Computed values

AgBC₄PN₃ (R3m); PET-OMAD-S (machine-learned potential); heat of formation: 0.51 eV per atom
V2Al (Fmmm); PBEsol; volume per atom: 13.6 Å3/atom
α-LiGaO₂; SevenNet-l3i5 (machine-learned potential); volume per atom: 9.2 Å3/atom [measured: LiGaO2 (Pna21): volume = 10.75 Å³/atom (diffraction)]
W₂CuPt (Pmmm); PBEsol; electronic density of states near the Fermi level (within about 0.2 eV): 0.537 states/eV per atom; avg. Fermi velocity v_F: 4.919 10⁵ m/s; Hill shear modulus: 89.48 GPa; modulus of elasticity (Hill average): 243.0 GPa; isotropically averaged Drude plasma energy: 5.800 eV; ρ × λ (directional average): 9.750 10⁻¹⁶ Ω m²
alpha-Bi₂O₃ (P2₁/c), +1.6% biaxial (001) strain at constant perpendicular cell length; PBEsol; static relative permittivity: 34.9 [measured: unstrained Bi2O3 (P21/c): static permittivity = 18.2 (298 K, at 2 MHz)]
PbLaAuSeTe₂ (Cmcm); CAM-B3LYP; calculated E_g^dir: 3.982 eV
AlGa2Ge (P4/mmm); OFR2; electronic density of states near the Fermi level (within about 0.2 eV): 0.380 states/eV per atom
Sn3STe3Se2 (P1); HSE06+D3(BJ); electronic density of states near the Fermi level (within about 0.2 eV): 0.340 states/eV per atom
In₃GaO₆ (Cmc2₁), under 12 GPa pressure; PBEsol0; calculated E_g^dir: 3.227 eV
Cs2Pb2I2Cl3Br (Amm2); r²SCAN; volume per atom: 40.3 Å3/atom
SrS₂ (Immm); HSE06; heat of formation: -1.47 eV per atom
NbMo₄Si (Amm2); PET-OMat-S (machine-learned potential); Hill shear modulus: 48.20 GPa; modulus of elasticity (Hill average): 134.6 GPa; highest zone-center phonon frequency of the computed cell: 280.5 1/cm; ΔE_mix vs. Cmmm Nb₅Si and Cmmm Mo₅Si: -2.328 meV/atom; Voigt-Reuss-Hill Poisson ratio ν_VRH: 0.397; polycrystalline longitudinal elastic wave velocity v_l: 5.607 km s⁻¹
In₃Al₂GaSb₆ (P31m), (0001) biaxial strain, ε = +0.75%; HSE06; volume per atom: 32.4 Å3/atom
GaAl₂Bi₃ (Imm2); r²SCAN; mass density: 6.444 g cm⁻³; average nearest-neighbor distance: 2.752 Å; length of lattice vector a: 4.511 Å; b lattice parameter: 13.50 Å; unit-cell edge length c: 6.350 Å; ⟨d⟩ from the Bi site to its 4 NNs: 2.756 Å
Mg2SnSiN4 (I-42m), at 2 GPa; PET-OMat-S (machine-learned potential); volume per atom: 12.2 Å3/atom
Li2AgPSe2S2 (Fmm2); PBEsol; heat of formation: -0.61 eV per atom